DFT results

With DFT (PBEsol), we obtain for CrPO5 (P4/n, tetragonal) (on the lattice of MoPO5) a largest spin moment on one atom of 0.987 μB. With DFT (PBE), we obtain for rhombohedral Sb (-2% biaxial strain in the (0001) plane) a lowest optical phonon at the zone centre (negative if imaginary) of 118.1 cm⁻¹. With DFT (r2SCAN), we obtain for PbFCl-type CaFCl (+3.6% biaxial strain in the (100) plane) an electron effective mass of 0.71 m_e. With hybrid DFT (HSE06), we obtain for zinc-blende GaN a calculated smallest direct gap of 2.790 eV. Experimentally, GaN (F-43m) has a band gap of 3.28 eV (zincblende). Calculations on AlMoTi (F-43m, cubic) with DFT (PBEsol) yield a density of states within about 0.2 eV of the Fermi level of 1.406 states/eV per atom and a mean Fermi velocity of 2.306 10⁵ m/s. Calculations on AlSc2YN4 (Pm, monoclinic) with DFT (PBEsol) yield a mean distance from the Sc site to its 4 nearest neighbours of 2.123 Å. With DFT (r2SCAN), we obtain for Cu5Tl3O4 (C2, monoclinic) a mean distance from the Tl site to its first shell of neighbours of 2.705 Å. Calculations on alpha-HgI2 (-1.2% biaxial strain in the (001) plane) with PBE+D3(BJ) (remark: doubtful) yield a mean electronic relative permittivity of 6.311 and a long-wavelength refractive index (mean over directions) of 2.512. Measurements on unstrained HgI2 (P42/nmc) find a refractive index of 2.7 (at 589 nm, higher of two listed values). With rev-vdW-DF2, we obtain for VWS2Se2 (P3m1, trigonal) a volume of 18.9 Å³/atom. Calculations on ordered Sn0.5Si0.5O2 (P21, monoclinic) (+0.5% biaxial strain in the (010) plane) with DFT (PBEsol) yield an electron effective mass of 0.54 m_e. Calculations on ilmenite-type MnCoO3 with DFT (LDA) (remark: not the ground state) yield a density of states within about 0.2 eV of the Fermi level of 0.681 states/eV per atom, a spin polarisation near the Fermi level of -81.91 % and a largest spin moment on one atom of 2.909 μB. Calculations on GeSSe (C2, monoclinic) (C2 order) with PET-OMAD-S (machine-learned potential) yield a transverse speed of sound in a polycrystal of 1.658 km/s and an elastic Debye temperature of 186.8 K. With rev-vdW-DF2, we obtain for a sheet of GeSc2Se2Te2 a mean distance to the nearest neighbour of 2.757 Å, a height between the outermost atoms of 10.56 Å, a lattice constant a of 3.914 Å and a mean distance from the Sc site to its 6 nearest neighbours of 2.820 Å. With DFT (PBE), we obtain for Sn2GaAuO6 (R3, rhombohedral) (remark: doubtful) a density of states within about 0.2 eV of the Fermi level of 0.111 states/eV per atom. With PET-OMat-S (machine-learned potential), we obtain for AlInTi4C2 (P-6m2, hexagonal) a bulk modulus of 130 GPa. Calculations on AgBiO2 (P4mm) with MACE-MPA-0 (machine-learned potential) (remark: doubtful: it relaxed to a cell whose proportions differ from the given one's by over 8%) yield a volume of 18.1 Å³/atom. With DFT (PBEsol), we obtain for wurtzite AlP an elastic Debye temperature of 524.5 K. Experimentally, AlP (F-43m) has a Debye temperature of 687 K (300 K). Calculations on Ni6PtMn (P4/mmm, tetragonal) with DFT (PBE) yield a formation energy of -0.06 eV/atom. With DFT (r2SCAN), we obtain for NaZnBO3 (C2/c) a formation energy of -2.12 eV/atom. Calculations on wolframite-type WNiO4 (+1% uniaxial strain along [100]) with B3LYP (remark: not the ground state) yield a magnetic moment of 0.33 μB/atom. Calculations on a sheet of W2S3Se with DFT (r2SCAN) (remark: doubtful) yield an ionization potential of 5.55 eV. With hybrid DFT (HSE06), we obtain for Si3P4 (P63) a calculated smallest direct gap of 1.266 eV. Calculations on AlZnMn2 (P4/mmm, tetragonal) (+2.25% shear strain between [110] and [001]) with DFT (PBEsol) yield a magnetic moment of 1.25 μB/atom. Calculations on CsCl-type CsBr (Pm-3m) (at 4 GPa) with GW (G₀W₀@PBE) yield a calculated band gap of 6.68 eV. When CsBr (Pm-3m) at ambient pressure is measured, the band gap is 7.18 eV. Calculations on Pr (Fm-3m, cubic) with DFT (PBEsol) yield a bulk modulus of 24 GPa. As measured, Pr (P63/mmc) has a bulk modulus of 30.6 GPa (measurement temperature between 1 and 300 K). With MACE-MPA-0+D3(BJ) (machine-learned potential), we obtain for vacancy-ordered double perovskite PbCs2Cl6 a volume of 32.6 Å³/atom. In experiments on it, the volume is 31.57 Å³/atom (diffraction). With DFT (LDA), we obtain for a sheet of SnGeSeTe (+1.6% uniaxial strain in its plane, at right angles to a shortest lattice vector, other dimensions held) a mean distance to the nearest neighbour of 2.678 Å, a height between the outermost atoms of 2.779 Å, a shortest distance from Se to its first shell of neighbours of 2.661 Å and a longest distance from Se to its first shell of neighbours of 2.665 Å. With PBE+U, we obtain for Rh6RuEu4Si6 (Im-3m, cubic) a largest spin moment on one atom of 6.620 μB. With MACE-MPA-0 (machine-learned potential), we obtain for HfSrO3 (Cmcm, orthorhombic) (+0.5% uniaxial strain along [100]) an energy relative to the unstrained cell of 0.274 meV/atom and a uniaxial stress, positive in tension of 1.256 GPa. With optB86b-vdW, we obtain for SnPbZn2 (Pm, monoclinic) a volume of 22.4 Å³/atom. With hybrid DFT (HSE06), we obtain for Cr2Ca2O5 (Pbam, orthorhombic) (+1% biaxial strain in the (001) plane) (remark: not the ground state) a magnetic moment of 0.67 μB/atom. With PET-MAD-S 1.6 (machine-learned potential), we obtain for ScGaAl2N4 (Pm) a volume of 11.6 Å³/atom.